Simulation summary

[r²SCAN] CuInSnS4 (I-4): computed band gap = 1.02 eV [experimental value: CuInSnS4 (I-4): band gap 1.4 eV (nanostructure, UV-vis absorption)]
[HSE06+D3] B1 calcium telluride: computed band gap = 2.13 eV [experimental value: optical gap 4.1 eV]
[HSE06] Pb3Ti2O7 (I4/mmm): computed band gap = 2.61 eV
[r²SCAN] BaCaHf2O6 (I4mm): computed band gap = 4.29 eV
[r²SCAN] Ba3H2As4O14 (C2/c): computed band gap = 4.44 eV
[r²SCAN] Ti2NbSn (Fm-3m): computed band gap = 0.00 eV
[DD-r2SCANH with spin-orbit coupling] LaNb7O12 (P21/c): computed band gap = 1.18 eV
[HSE06] PbTbCuSe3 (Pnma) (remark: 4f levels left out): computed band gap = 2.09 eV
[HSE06] Cu2ZnSiSeS3 (Cm): computed band gap = 2.32 eV
[HSE06] Cd3SeS2 (Cmc2_1): computed band gap = 1.96 eV
[HSE06] Ra4SrZr5O15 (R-3m): computed band gap = 4.71 eV
[evGW0] monoclinic strontium chromate: computed band gap = 5.82 eV [experimental value: optical gap 2.45 eV (taken as an indirect gap, at an unstated temperature, by optical absorption, on a single crystal)]
[HSE06] SrPbGeO4 (P2_12_12_1): computed band gap = 4.78 eV
[HSE06] Ca2NCl (R-3m): computed band gap = 3.56 eV
[DD-r2SCANH with spin-orbit coupling] MgCdZn2Te4 (I-42m): computed band gap = 2.33 eV
[HSE06+D3] (NH4)8Zr(TeBr6)3Br6 (Pm-3m): computed band gap = 2.33 eV